First-principles data

MACE-MPA-0 (machine-learned potential) run on AlInGa2O6 [R3] (remark: without LO-TO splitting) finished: top zone-centre optical mode = 650 cm-1
LAK run on WN [I4/mmm], under biaxial strain of -1.2% in the (001) plane finished: DOS within ~0.2 eV of EF = 0.318 states/eV per atom
LDA run on Ge2N2O [Cmc21] finished: volume per atom = 14 Å^3/atom [lab value: volume = 13.68 Å³/atom (diffraction)]
PBEsol run on ilmenite-type MgGeO3 [R-3] finished: formation energy per atom = -2.3 eV per atom [lab value: MgGeO3 (phase not stated): formation enthalpy = -1208.3 kJ/mol (298 K)]
PBE run on K2NiF4-type Sr2HfO4 finished: volume per atom = 15 Å^3/atom
rigid-ion Morse (force field) run on MgZnO2 [Cm] finished: configurational energy relative to the ordered Cm structure containing 56% unlike pairs = 0.913 meV per atom
LDA run on orthorhombic ZnGeN2 [Pna21] finished: volume per atom = 11 Å^3/atom [lab value: volume = 11.40 Å³/atom (diffraction)]
PET-OMat-S (machine-learned potential) run on PtNi3Ge2Si2 [Pm] (remark: without LO-TO splitting) finished: top zone-centre optical mode = 392 cm-1
LDA run on MnZnSe2 [C2/m] (remark: doubtful: the gap is so narrow that the bands may be crossed or inverted) finished: calculated band-gap energy = 0.1 eV
PBE run on TaNbO5 [P21/m] finished: formation energy per atom = -2.8 eV per atom
PBEsol run on SnGeSi2S8 [Imm2] finished: formation energy per atom = -0.2 eV per atom
PET-OMAD-S (machine-learned potential) run on Ga3BP3Sb [Pmm2] finished: compression modulus = 84 GPa
PBE run on ScTi2V [Pmm2] finished: DOS within ~0.2 eV of EF = 1.267 states/eV per atom, mean carrier speed at the Fermi energy = 1.967 10⁵ m/s
revPBE+D3(BJ) run on GaS, sheet finished: E_vac − E_VBM = 6.3 eV
GFN1-xTB (tight binding) run on SnSi3CGe3 [Cm] (remark: without LO-TO splitting) finished: top zone-centre optical mode = 633 cm-1
PBE run on NbMoSe2Te2, sheet finished: mean nearest-neighbour (NN) spacing = 2.631 Å, geometric thickness (center to center of the outermost atoms) = 3.853 Å, lattice parameter a = 3.464 Å, b-axis lattice constant = 6.057 Å, Nb-site bond length averaged over the 6 nearest neighbours = 2.700 Å